Computed values

Within DFT-PBE, SrCaZr2O6 in P4/mmm is found to have a lattice parameter a of 4.146 Å, a c-axis lattice parameter of 8.292 Å, a density ρ of 4.731 g/cm^3 and a mean nearest-neighbour distance of 2.239 Å.
Within DFT-PBEsol, tetragonal HfSnS₄ in No. 115 (remark: doubtful) is found to have a density of states within about 0.2 eV of the Fermi energy of 0.107 states/eV per atom.
trigonal PtS₂ in No. 164 (-0.8% strain applied along the [11̄00] axis) was studied in DFT (LDA), where its average volume per atom equals 16 Å3/atom. In the lab, unstrained PtS2 (P-3m1) shows a volume of 18.26 Å³/atom (diffraction).
Within DFT-HSE06, monoclinic MnZnS₂ in No. 8 ((001) biaxial strain, ε∥ = +1%, ε⊥ = 0) is found to have a maximum atom-resolved spin moment of 4.231 μ_B.
Within WC, rhombohedral Zn₂SSe in No. 160 is found to have a theoretical Eg of 1.4 eV.
Within DFT-PBEsol, monoclinic Ga₂NAs in No. 6 is found to have a density ρ of 5.740 g/cm^3, a mean nearest-neighbour distance of 2.105 Å, a lattice parameter a of 6.201 Å, a b-axis lattice constant of 3.576 Å, a c-axis lattice parameter of 11.92 Å and a lattice angle β of the conventional cell of 90.14 deg.
orthorhombic Ru₂NF₂Cl in No. 47 was studied in SevenNet-0 (machine-learned potential) (remark: doubtful: it relaxed to a cell whose proportions differ from the given one's by over 8%), where its average volume per atom equals 14 Å3/atom.
Within GLLB-SC, trigonal RbAu₃Se₂ in No. 164 ((0001)-plane biaxial strain: +1.2%) is found to have an effective mass of electrons of 0.38 m₀.
An ultrathin sheet of GeBi₂Te₄ (+1.5% equibiaxial in-plane strain) was studied in revPBE, where its ΔE vs. the undeformed cell equals 2.991 meV atom⁻¹ and its mean in-plane stress (σxx + σyy)/2 (negative in compression) equals 1.344 N/m.
AlN ((0001)-plane biaxial strain: +2.4%) was studied in GW (G0W0 from PBE), where its theoretical Eg equals 5.3 eV. When unstrained AlN (2H, P63mc) is measured, the band gap is 6.2 eV (direct).
Within DFT-PBE, monoclinic ZrMo₂N₃ in No. 12 (in the unit cell of ZrNb₂N₃) is found to have a mean nearest-neighbour distance of 2.171 Å and a mean Mo-site bond distance (CN = 6) of 2.238 Å.
hexagonal Li₆CS in No. 187 ((0001)-plane biaxial strain: -1.5%) was studied in MACE-MPA-0 (machine-learned potential), where its ΔE vs. the undeformed cell equals 2.151 meV atom⁻¹ and its mean biaxial stress (tension positive) equals -1.973 GPa.
Within DFT-PBE, trigonal HfSi₄C₅ in No. 156 is found to have an average volume per atom of 12 Å3/atom.
CuAlF4 in Cmmm was studied in PBE+D3(BJ), where its enthalpy of formation equals -2.5 eV per atom.
monoclinic GeSi₉ in No. 8 (-2% strain applied along the [010] axis) was studied in HSE06@PBE, where its theoretical smallest direct gap equals 1.435 eV.
orthorhombic InGaNSb in No. 25 was studied in r2SCAN+rVV10, where its theoretical Eg equals 0.0 eV.